Calculations on substitutional Cr on the vanadium site (6-fold site) in V$_{9}$Ta$_{4}$ (R$\bar{3}$m) (1 out of 36) with r2SCAN yield a density of states within about 0.4 eV of the Fermi level of 1.070 states/eV per atom.

With PBEsol, we obtain for Al$_{6}$Ti$_{12}$CN$_{5}$ (P$\bar{3}$1m) a density of states within about 0.4 eV of the Fermi level of 0.440 states/eV per atom and an energy of mixing from Ti2AlN and Ti2AlC in the P63/mmc structure of -4.924 meV/atom.

Calculations on substitutional Sb on the Ge site in IrTiGe (P$\bar{6}$m2) (1 out of 12) with HISS yield a density of states within about 0.4 eV of the Fermi level of 0.427 states/eV per atom.

Calculations on CdPbHg2Zn2S6 (P1) with PET-OMAD-S+D3(BJ) (machine-learned potential) yield a bulk modulus of 59 GPa.

Calculations on a neutral missing Sr atom in Cu$_{3}$AgSr$_{2}$Sb$_{4}$ (P$\bar{4}$m2) (40-atom simulation cell) with HSE06 yield a density of states within about 0.4 eV of the Fermi level of 0.296 states/eV per atom.

With LDA, we obtain for neutral Ca on the Zn site in Zn$_{2}$Cu$_{2}$Ca$_{3}$P$_{4}$ (P$\bar{3}$m1) (relative to the pure elements, supercell of 44 atoms) (remark: doubtful: it includes the strain energy of another functional's geometry) a defect formation energy of -0.50 eV.

Calculations on substitutional Sn on the Te site in HgTe (F$\bar{4}$3m) (1 out of 16) with r2SCAN yield a theoretical gap between filled and empty levels of 0.000 eV.

With rev-vdW-DF2, we obtain for Ta$_{2}$Si (Pnma) a density of states within about 0.4 eV of the Fermi level of 0.364 states/eV per atom.

Calculations on LaRuAsO (P4/nmm) with MACE-MPA-0 (machine-learned potential) yield an energy of formation of -1.96 eV per atom.

With BEEF-vdW, we obtain for a neutral missing Ni atom (14-fold site) in Ni$_{8}$Co$_{4}$Y (C2/m) (26-atom simulation cell) a density of states within about 0.4 eV of the Fermi level of 1.361 states/eV per atom, a spin polarisation near the Fermi level of -68.11 %, a net spin moment of the cell of 20.06 μB and a largest spin moment on one atom of 1.664 μB.

With PBEsol, we obtain for RhRuNbSc (F$\bar{4}$3m) an energy of formation of -0.53 eV per atom.

With OFR2, we obtain for neutral Sn on the Se site (site 4 of 4) in SnPb$_{7}$Se$_{8}$ (P$\bar{1}$) (relative to the pure elements, supercell of 32 atoms) (remark: doubtful: it includes the strain energy of another functional's geometry) a defect formation energy of 2.54 eV.

With r2SCAN, we obtain for neutral Au on the La site in CuAuLaCa (F$\bar{4}$3m) (relative to the pure elements, supercell of 32 atoms) (remark: doubtful) a defect formation energy of 1.52 eV.

With r2SCAN, we obtain for substitutional Pd on the Ge site in orthorhombic CuGeO$_{3}$ (doped with 25% palladium) (remark: not the ground state; doubtful: the moment doesn't fit the electron count, so bands are partly filled on this k-mesh) a theoretical widest gap near the Fermi level of 0.364 eV and a theoretical gap between filled and empty levels of 0.000 eV. Experimentally, undoped CuGeO3 (orthorhombic chain germanate, Pmma) has a band gap of 3.5 eV (optical absorption).

With HSE06, we obtain for a neutral missing Hg atom (site 2 of 3) in Zn$_{3}$Hg$_{3}$Se$_{2}$Te$_{4}$ (Cm) (36-atom simulation cell) (remark: doubtful: the run may have ended in a false, metastable or unconverged electronic or spin state) a theoretical widest gap near the Fermi level of 0.666 eV and a theoretical gap between filled and empty levels of 0.000 eV.

Calculations on a (10$\bar{1}$0)-oriented CuPd$_{3}$ surface (P6$_{3}$/mmc) (slab thickness = 9.3 Å) with HSE06 (remark: doubtful: it includes the strain energy of another functional's geometry) yield a surface energy of 1.36 J/m².

With r2SCAN, we obtain for Pt substituting for Ni (next to 2 Co, 8 Fe and 2 Ni) in Fe4CoNi3 (I4/mmm) (1 in 12) a substitution energy of -0.41 eV.

Calculations on a (1 0 0)-oriented GeTe surface (P4/m) (slab thickness = 11.1 Å) with r2SCAN yield an electron affinity of 4.13 eV. In experiments on GeTe (R3m), the electron affinity is 4.2 eV (2e+20 carriers per cm³, from Al-Al2O3-GeTe junction, tunnelling).

Calculations on substitutional La on the Mo site in layered hexagonal MoMgN$_{2}$ (1 out of 8) with r2SCAN yield a substitution energy of 6.01 eV.

Calculations on a (0 1 0)-oriented Al$_{5}$Ni$_{2}$La surface (Immm) (slab thickness = 14.0 Å) with HSE12s+SOC yield a theoretical band gap of 0.00 eV.

With HSE06, we obtain for substitutional In on the Cd site (next to 4 Te) in Hg$_{2}$Cd$_{3}$STe$_{4}$ (P1) (1 out of 9) (remark: doubtful) a substitution energy of 0.87 eV.

Calculations on TaSc$_{4}$PN$_{4}$ (Immm) with PBEsol yield a density of states within about 0.4 eV of the Fermi level of 0.213 states/eV per atom and an energy of mixing from Sc4TaN5 and Sc4TaP5 in the Immm structure of 177.8 meV/atom.

Calculations on a neutral H interstitial in MgHf2O5 (Cmc21) (32-atom cell, from the pure elements) with HSE06 yield a defect formation energy of 2.09 eV.

With PET-MAD-S 1.6 (machine-learned potential), we obtain for YScN2 (C2/m) a volume of 13.1 Å³ per atom.

Calculations on V$_{2}$Pb$_{3}$BaO$_{8}$ (Amm2) with PBEsol yield an energy of formation of -1.94 eV per atom.

With HISS, we obtain for neutral Ag on the Sn site in BiSnAg (R$\bar{3}$m) (24-atom simulation cell) a density of states within about 0.4 eV of the Fermi level of 0.193 states/eV per atom.

Calculations on substitutional Ge on the As site in Ga$_{4}$InP$_{3}$As$_{2}$ (I$\bar{4}$m2) (1 out of 6) with PBEsol yield a theoretical widest gap near the Fermi level of 0.517 eV and a theoretical gap between filled and empty levels of 0.000 eV.

With PBEsol, we obtain for a neutral missing Hf atom (site 1 of 2) in NbZrHf$_{2}$N$_{4}$ (Pmm2) (relative to the pure elements, supercell of 32 atoms) a defect formation energy of 2.68 eV.

With PBEsol, we obtain for Ti3Fe4Ga (P4/mmm) a lattice constant a of 2.914 Å, a lattice constant c of 11.46 Å, a density of 7.448 g/cm³, a mean distance to the nearest neighbour of 2.495 Å and a shortest distance between two atoms of 2.479 Å.

Calculations on Cu substituting for Ni (site 3 of 3) in Mn2Fe4Pt3Ni3 (P4mm) (8.33% Cu) with PBEsol yield a lattice constant a of 2.657 Å, a lattice constant c of 21.17 Å, a mean distance from the doped site to its 12 nearest neighbours of 2.560 Å and a change in volume per atom of 0.215 %.

Calculations on a neutral H interstitial in Zr3C2 (R-3m) (35-atom cell, C-rich) with AM05 (remark: doubtful: it includes the strain energy of another functional's geometry) yield a defect formation energy of -0.81 eV.

With HSE06, we obtain for neutral Si on the Ni site in NiSr$_{2}$Si$_{3}$ (Pmm2) (relative to the pure elements, supercell of 24 atoms) (remark: doubtful: it includes the strain energy of another functional's geometry) a defect formation energy of 0.61 eV.